Computed values

1. Sc2Se2O6ClF in Pm: GGA-PBEsol (remark: without LO-TO splitting) highest zone-center phonon frequency 855 cm-1
2. In4AlN2Sb3 in R3m: GGA-PBEsol (remark: without LO-TO splitting) highest zone-center phonon frequency 666 cm-1
3. La4Sc in R-3m, at 2 GPa: r²SCAN (remark: without LO-TO splitting) highest zone-center phonon frequency 153 cm-1
4. BaScGeF in P4/nmm, +2% (110) biaxial strain: r2SCAN+D3(BJ) (remark: without LO-TO splitting) highest zone-center phonon frequency 260 cm-1
5. TeSeO6 in R-3, +2.4% uniaxial strain parallel to [0001]: GGA-PBEsol (remark: without LO-TO splitting) highest zone-center phonon frequency 718 cm-1
6. MgAg2SnSSe3 in Cm: GGA-PBEsol (remark: without LO-TO splitting) highest zone-center phonon frequency 315 cm-1
7. Cs2SrF4 in I4/mmm, at 1 GPa: GGA-PBEsol (remark: without LO-TO splitting) highest zone-center phonon frequency 383 cm-1
8. LaPbO2Br in I4mm, -1% biaxial strain in the (001) plane: r²SCAN (remark: without LO-TO splitting) highest zone-center phonon frequency 442 cm-1
9. ordered Ba0.5Ca0.5Te in R-3m: PET-OMAD-S (machine-learned potential) (remark: without LO-TO splitting) highest zone-center phonon frequency 182 cm-1
10. YNbSe4 in C2/c, -2% (010) biaxial strain: r²SCAN (remark: without LO-TO splitting) highest zone-center phonon frequency 287 cm-1
11. PdAuAg in I4mm: SevenNet-l3i5 (machine-learned potential) (remark: without LO-TO splitting) highest zone-center phonon frequency 154 cm-1
12. Se in Cmcm: rVV10 (remark: without LO-TO splitting) highest zone-center phonon frequency 353 cm-1; vs measured: Se (trigonal selenium, P3121): highest zone-centre phonon 237 cm⁻¹ (single crystal, A1, Raman)
13. Mg2Cd4TeSSe4 in C2/m: r²SCAN (remark: without LO-TO splitting) highest zone-center phonon frequency 231 cm-1
14. LaYCu2Al6 in Amm2: MACE-MPA-0 (machine-learned potential) (remark: without LO-TO splitting) highest zone-center phonon frequency 344 cm-1
15. W2Pt3 in I4/mmm: PET-OMat-S (machine-learned potential) (remark: without LO-TO splitting) highest zone-center phonon frequency 180 cm-1
16. CsAgSn2O3 in C2: GGA-PBEsol (remark: without LO-TO splitting) highest zone-center phonon frequency 643 cm-1
17. Zr7Cr in Cmmm: r²SCAN (remark: without LO-TO splitting) highest zone-center phonon frequency 210 cm-1
18. Co2In2Ge in P-3m1: GGA-PBEsol (remark: without LO-TO splitting) highest zone-center phonon frequency 239 cm-1
19. ordered In0.5Al1.5NSb in R3m: HSE (remark: without LO-TO splitting) highest zone-center phonon frequency 720 cm-1
20. BN in P-6m2, +1.5% uniaxial strain along [0001], other dimensions held: vdW-DF-cx (remark: without LO-TO splitting) highest zone-center phonon frequency 1386 cm-1; vs measured: unstrained BN (hexagonal, AA' stacking, P63/mmc): highest zone-centre phonon 1367 cm⁻¹ (infrared spectroscopy)
21. Ba3Sr3P3ICl2 in Cm, -3.6% (001) biaxial strain: HSE (remark: without LO-TO splitting) highest zone-center phonon frequency 264 cm-1
22. Sc2Zr2FeRuCo2 in I4mm, (001) biaxial strain, ε∥ = +2.4%, ε⊥ = 0: PET-OMat-S (machine-learned potential) (remark: without LO-TO splitting) highest zone-center phonon frequency 290 cm-1
23. SrAg2Ga in R-3m, -0.8% uniaxial strain parallel to [1-100]: HSE (remark: without LO-TO splitting) highest zone-center phonon frequency 171 cm-1
24. SC16 GaAs, +1% uniaxial strain parallel to [001]: Tersoff (force field) (remark: without LO-TO splitting) highest zone-center phonon frequency 389 cm-1; vs measured: unstrained GaAs (F-43m): highest zone-centre phonon 267.5 cm⁻¹ (zone-centre TO phonon)
25. Cu3AsSe4 in P-43m: r²SCAN (remark: without LO-TO splitting) highest zone-center phonon frequency 214 cm-1
26. YB in Cmcm: HSE03 (remark: without LO-TO splitting) highest zone-center phonon frequency 939 cm-1
27. MgCdHgS3 in Imm2: PET-MAD-S 1.6 (machine-learned potential) (remark: without LO-TO splitting) highest zone-center phonon frequency 350 cm-1
28. ordered Mg0.5Zn0.5Ag in Fm-3m: GGA-PBEsol (remark: without LO-TO splitting) highest zone-center phonon frequency 248 cm-1
29. YSn2N3 in P-3m1: vdW-DF2 (remark: without LO-TO splitting) highest zone-center phonon frequency 467 cm-1
30. CClN in Pmmn, under 1.5 GPa pressure: r2SCAN+D3(BJ) (remark: without LO-TO splitting) highest zone-center phonon frequency 2272 cm-1; vs measured: CClN (Pmmn) at ambient pressure: highest zone-centre phonon 2210 cm⁻¹ (polycrystal, 78 K, Raman)
31. ordered Zn0.5Cd0.5At2 in P2221: GGA-PBEsol (remark: without LO-TO splitting) highest zone-center phonon frequency 171 cm-1
32. Ca4PbTe5 in I4/mmm: GGA-PBEsol (remark: without LO-TO splitting) highest zone-center phonon frequency 186 cm-1